Simulation summary

Formula & Symmetry & System & Method & Remark & Result & measured \\
\hline
cubic Ir$_{7}$Zn & Fm-3m & - & HSE06 hybrid DFT & doubtful & DOS near E$_{F}$ (about ±0.2 eV) 0.701 states/eV per atom & - \\
tetragonal ScMnGe & I4/mmm & - & r2SCAN+rVV10 & - & DOS near E$_{F}$ (about ±0.2 eV) 0.823 states/eV per atom; spin polarization near the Fermi level -30.24 %; highest spin moment of any atom 3.894 μB & - \\
cubic Fe$_{2}$MnPd & Fm-3m & pressure: 10 GPa & DFT (PBEsol) & doubtful & DOS near E$_{F}$ (about ±0.2 eV) 1.643 states/eV per atom; spin polarization near the Fermi level -13.53 % & - \\
tetragonal Ga$_{4}$Bi$_{3}$Sb & I4mm & lattice parameters set to In$_{4}$Bi$_{3}$Sb values & HSE06 hybrid DFT & doubtful & DOS near E$_{F}$ (about ±0.2 eV) 0.332 states/eV per atom & - \\
tetragonal Rh$_{4}$Cu$_{2}$In$_{2}$BC & I4/mmm & +4.5% [110]/[001] shear strain & HSE12 & - & DOS near E$_{F}$ (about ±0.2 eV) 0.159 states/eV per atom; strain energy 2.778 meV/atom; shear stress 1.500 GPa & - \\
orthorhombic Ni$_{3}$Rh$_{3}$Al$_{2}$ & Pmmm & lattice parameters set to Pt$_{3}$Rh$_{3}$Al$_{2}$ values & HSE06 hybrid DFT & - & DOS near E$_{F}$ (about ±0.2 eV) 0.365 states/eV per atom; spin polarization near the Fermi level -10.52 %; highest spin moment of any atom 0.996 μB & - \\
OsRhPtNi & Pmmm & - & AM05 & - & DOS near E$_{F}$ (about ±0.2 eV) 1.474 states/eV per atom; average Fermi velocity 3.035 10⁵ m/s & - \\
rhombohedral Hf$_{5}$Si$_{2}$N$_{3}$ & R-3m & lattice parameters set to Hf$_{5}$Al$_{2}$N$_{3}$ values & DFT (PBEsol) & - & DOS near E$_{F}$ (about ±0.2 eV) 0.311 states/eV per atom & - \\
L12 Pt$_{3}$Ag & Pm-3m & - & SCAN & doubtful & DOS near E$_{F}$ (about ±0.2 eV) 0.860 states/eV per atom & - \\
tetragonal Zr$_{5}$Te$_{4}$ & I4/m & (001)-plane biaxial strain: -0.8% & vdW-DF-C09 & - & DOS near E$_{F}$ (about ±0.2 eV) 0.607 states/eV per atom & - \\
Rb2Sc2Sb2S & I4/mmm & on the lattice of Rb2Sc2Bi2S & DFT-LDA & - & DOS near E$_{F}$ (about ±0.2 eV) 0.286 states/eV per atom & - \\
cubic UNi$_{2}$In & Fm-3m & +3.6% equibiaxial strain in (001), other strain components zero & DFT-LDA & - & DOS near E$_{F}$ (about ±0.2 eV) 1.622 states/eV per atom; average Fermi velocity 1.725 10⁵ m/s; strain energy 44.19 meV/atom; mean biaxial stress (tension positive) 11.37 GPa & - \\
delafossite PdCoO$_{2}$ & R-3m & +4.5% [1-100]/[0001] shear strain & optB86b-vdW & - & DOS near E$_{F}$ (about ±0.2 eV) 0.172 states/eV per atom; average Fermi velocity 5.010 10⁵ m/s & - \\
PtMn7 & P-6m2 & on the lattice of PtNi7 & DFT (PBEsol) & doubtful & DOS near E$_{F}$ (about ±0.2 eV) 1.170 states/eV per atom; highest spin moment of any atom 0.945 μB & - \\
Co3Pt2Cu & C2/m & -0.75% biaxial strain in the (001) plane & r2SCAN meta-GGA & - & DOS near E$_{F}$ (about ±0.2 eV) 0.643 states/eV per atom; spin polarization near the Fermi level -55.97 %; highest spin moment of any atom 2.024 μB; strain energy 1.519 meV/atom; mean biaxial stress (tension positive) -2.489 GPa & - \\
rhombohedral Ge$_{7}$Si$_{2}$C & R3m & pressure: 3 GPa & DFT (PBEsol) & - & DOS near E$_{F}$ (about ±0.2 eV) 0.107 states/eV per atom & - \\
RuB & P-6m2 & -1.6% uniaxial strain along [11-20] & HSE06 hybrid DFT & - & DOS near E$_{F}$ (about ±0.2 eV) 0.186 states/eV per atom; average Fermi velocity 9.607 10⁵ m/s & - \\
tetragonal manganese(II) nitride & I4/mmm & (001)-plane biaxial strain: +1% & r2SCAN meta-GGA & not the ground state & DOS near E$_{F}$ (about ±0.2 eV) 0.525 states/eV per atom; spin polarization near the Fermi level 6.42 %; highest spin moment of any atom 3.141 μB & unstrained Mn3N2 (I4/mmm): ordered moment 3.4 μB (for Mn, 11 K, neutron powder diffraction) \\
trigonal CuCdZn$_{2}$O$_{4}$ & P3m1 & - & PBEsol+D3(BJ) & - & DOS near E$_{F}$ (about ±0.2 eV) 0.538 states/eV per atom; highest spin moment of any atom 0.001 μB & - \\
tetragonal Pt$_{6}$AgAu & P4/mmm & (001)-plane biaxial strain: +1.5% & r2SCAN meta-GGA & - & DOS near E$_{F}$ (about ±0.2 eV) 0.874 states/eV per atom; mean biaxial stress (tension positive) 2.744 GPa & - \\
orthorhombic ordered Sn$_{0.5}$Si$_{0.125}$Ge$_{0.375}$ & Pmm2 & - & DFT (PBEsol) & - & DOS near E$_{F}$ (about ±0.2 eV) 0.129 states/eV per atom & - \\
tetragonal YRu$_{2}$AsP & I4mm & - & HSE06 hybrid DFT & - & DOS near E$_{F}$ (about ±0.2 eV) 0.286 states/eV per atom & - \\
tetragonal Ru$_{4}$Cu & I4/m & +5.4% [100]/[001] shear strain & MS-B86bl & - & DOS near E$_{F}$ (about ±0.2 eV) 1.157 states/eV per atom & - \\
TaPt2S3Se3 & Cm & +3.6% biaxial strain in the (100) plane, other dimensions held & rev-vdW-DF2 & - & DOS near E$_{F}$ (about ±0.2 eV) 0.543 states/eV per atom; strain energy 21.21 meV/atom; mean biaxial stress (tension positive) 4.280 GPa & - \\
tetragonal Ca$_{2}$NiAu$_{3}$Ga$_{4}$ & P-4m2 & (100)-plane biaxial strain: +1.2% & WC & - & DOS near E$_{F}$ (about ±0.2 eV) 0.464 states/eV per atom & - \\
tetragonal BaAgPb$_{6}$ & P4/mmm & lattice parameters set to BaAgIn$_{6}$ values & DFT-LDA & doubtful & DOS near E$_{F}$ (about ±0.2 eV) 0.343 states/eV per atom & - \\
tetragonal SrAuAl$_{2}$Ge & I4mm & pressure: 0.5 GPa & r2SCAN meta-GGA & - & DOS near E$_{F}$ (about ±0.2 eV) 0.237 states/eV per atom & - \\
C38-type manganese aluminum germanide & - & - & TASK & - & DOS near E$_{F}$ (about ±0.2 eV) 0.421 states/eV per atom; spin polarization near the Fermi level -28.87 %; highest spin moment of any atom 3.164 μB & ordered moment 1.7 μB (Cu2Sb type, for Mn, M(I) site) \\
cubic Li$_{2}$PdAl & F-43m & - & DFT-LDA & - & DOS near E$_{F}$ (about ±0.2 eV) 0.368 states/eV per atom; average Fermi velocity 8.488 10⁵ m/s; Hill-averaged shear modulus G$_{H}$ 34.51 GPa; Hill-averaged Young's modulus 90.29 GPa; elastic tensor component C$_{11}$ 99.46 GPa; elastic tensor component C$_{12}$ 67.99 GPa & - \\
MgCd3Te4 & Pm-3m & - & DFT (PBEsol) & - & DOS near E$_{F}$ (about ±0.2 eV) 0.465 states/eV per atom & - \\
tetragonal Nb$_{8}$Cu & I4/mmm & - & DFT (PBEsol) & - & DOS near E$_{F}$ (about ±0.2 eV) 1.008 states/eV per atom; Hill-averaged shear modulus G$_{H}$ 36.45 GPa; Hill-averaged Young's modulus 102.5 GPa; elastic tensor component C$_{11}$ 221.7 GPa; elastic tensor component C$_{12}$ 187.8 GPa; elastic tensor component C$_{13}$ 141.8 GPa & - \\
inverse Heusler Ti2FeGa & F-43m & +2.4% uniaxial strain along [111], other dimensions held & LDA (VWN) & - & DOS near E$_{F}$ (about ±0.2 eV) 1.700 states/eV per atom; average Fermi velocity 1.444 10⁵ m/s & - \\